## Ga4PAsSb2 in #8, under biaxial strain of +1.6% in the (001) plane
PW91 results
volume: 26 Å³ per atom

## Y2AgCuCl8 in #81
SevenNet-l3i5 (machine-learned potential) results
volume: 30 Å³ per atom

## CuZnO2 in C2/m
PBE results
volume: 10 Å³ per atom

## HfNbAlC in #164
PET-OMat-S (machine-learned potential) results
volume: 16 Å³ per atom

## Ga3N2P in P3m1
RPBE results
volume: 15 Å³ per atom

## Ga2NAs in #156
MACE-MPA-0 (machine-learned potential) results
volume: 17 Å³ per atom

## Au
LDA results
volume: 17 Å³ per atom
experiment: volume 16.88 Å³/atom (293 K, diffraction)

## ScGa3Al2N6 in #8
PET-OMAD-S (machine-learned potential) results
volume: 12 Å³ per atom

## BeZnSeTe in #25, under biaxial strain of +3.6% in the (100) plane
PET-MAD-S 1.6+D3(BJ) (machine-learned potential) results
volume: 24 Å³ per atom

## Cd6SSe3Te2 in #12
PET-MAD-S 1.6 (machine-learned potential) results
volume: 24 Å³ per atom

## zeta-Nb4C3, ε_[11-20] = -1%, uniaxial
PBEsol results
remark: doubtful: the cells may differ in a second way, such as a distortion that only some of them made, so their differences needn't come from the stated change
volume: 12 Å³ per atom

## PtCrO2 in #12
PBEsol results
volume: 11 Å³ per atom

## Ta2O5 in #25
MACE-MPA-0 (machine-learned potential) results
remark: doubtful
volume: 13 Å³ per atom
experiment: Ta2O5 (Pmmm): volume 12.73 Å³/atom (diffraction)

## KYGa2Sb2 in #25, under 3 GPa pressure
PBE results
volume: 27 Å³ per atom

## Pb3HgO4 in #123
r2SCAN+rVV10 results
volume: 17 Å³ per atom

## RuWO5 in I4mm
MACE-MPA-0 (machine-learned potential) results
volume: 18 Å³ per atom